First-principles data

Q: What does r2SCAN+rVV10 give for Sr3V2O8 (R-3) (no spin)?
A: The computed band-gap energy is 4.1 eV.
As measured, Sr3V2O8 (R-3m) has a band gap of 3.45 eV (powder, 295 K, UV-visible diffuse reflectance).

Task: estimate the r2SCAN result for KAs (P2_12_12_1, #19).
Answer: calculated density 3.02 g cm⁻³, formation energy ΔEcp relative to the most competing phases -24 meV/atom and cohesive energy (E_coh) 2.45 eV atom⁻¹

Task: estimate the r2SCAN+U result for NdCu3Ga4O12 (Im-3) (remark: 4f levels left out).
Answer: computed smallest direct band-gap energy Eg,dir 1.74 eV and computed electronic band gap Eg with SOC included 1.69 eV

Task: estimate the r2SCAN+rVV10 result for Sc4GeS2 (Cmcm, #63).
Answer: average volume per atom 19 Å3/atom